First-principles data

crystal, space group, system, functional, remark, theoretical smallest direct gap [eV], experiment
wurtzite SiGe, P63mc, -, r²SCAN, -, 0.781, -
HfZrO4, P-4m2, "ε_[001] = +2.4%, uniaxial", HSE06@PBE, -, 6.452, -
TlPbI3, Pm-3m, -, PBE0, -, 2.629, TlPbI3 (Cmcm): band gap 2.25 eV (single crystal)
ZnGeN2, P3m1, -, HSE, -, 0.339, ZnGeN2 (Pna21): band gap 3.4 eV (photoluminescence)
Se, P3121, -, DFT-LDA, doubtful: the gap is so narrow that the bands may be crossed or inverted, 0.170, smallest direct gap 1.95 eV (at an unstated temperature)
ZrBr4, P2/c, "(001) biaxial strain, ε∥ = +3%, ε⊥ = 0", DFT-LDA, -, 2.642, -
HfZr2TiO8, Pm, strained +2.4% in shear between [010] and [100], HSE, -, 3.965, -
3C-GaP, -, lattice fixed to that of AlP, GW (G0W0@PBE), -, 2.596, "unstrained GaP (zincblende, F-43m): smallest direct gap 2.78 eV (300 K)"
TiSiN2O, P21, +4.5% equibiaxial strain in (001), HSE, -, 3.588, -
B1 SrTe, -, +1.5% equibiaxial strain in (001), SCAN, -, 2.894, unstrained SrTe (Fm-3m): smallest direct gap 3.6 eV (optical spectroscopy)
Si5Ge7N16, P1, -, r²SCAN, -, 3.875, -
Mg4SSeTe2, Pm, at 1.5 GPa, HSE06@PBE, -, 2.755, -
BeTe, F-43m, -, GW (G0W0@PBEsol), -, 4.656, smallest direct gap 4.1 eV (298 K)
MgZn4O5, R3m, P = 5 GPa, GGA-PBEsol, -, 0.940, "Zn0.8Mg0.2O (alloy, Fm-3m): smallest direct gap 4.73 eV (film, abstract says band gap)"
SrTiO3, P63/mmc, "ε_[1-100] = +2%, uniaxial", r²SCAN, -, 2.246, "unstrained SrTiO3 (cubic perovskite, Pm-3m): smallest direct gap 3.75 eV"
K2ClF, P4/mmm, -, r2SCANh, -, 6.544, -
CsPbClBr2, P4/mmm, -, r²SCAN, -, 2.071, "CsPbClBr2 (alloy, Pnma): band gap 2.59 eV"
ZnSiO3, C2/m, "ε_[010] = -0.75%, uniaxial", HSE06@PBE, -, 4.817, -
YAl3B2N6, P3m1, -, SCAN, -, 2.905, -
InI, P63/mmc, -, r²SCAN, -, 2.377, -
In2Ga3AlN6, Cm, +0.75% equibiaxial strain in (100), BLYP, -, 0.859, -
elpasolite Cs2LiYCl6, -, P = 3 GPa, LDA (VWN), -, 4.672, Cs2LiYCl6 (Fm-3m) at ambient pressure: band gap 7.5 eV (estimate from optical spectroscopy)
TlTaS3, Pnma, "uniaxially strained by +2.25% along [100], zero transverse strain", PBE0@PBE, -, 2.070, unstrained TlTaS3 (Pnma): optical gap 0.78 eV (at an unstated temperature)
KF, Fm-3m, +1% uniaxial strain along [111], HSE06@PBE, -, 8.382, "unstrained KF (NaCl structure, Fm-3m): band gap 11.0 eV (approximate value)"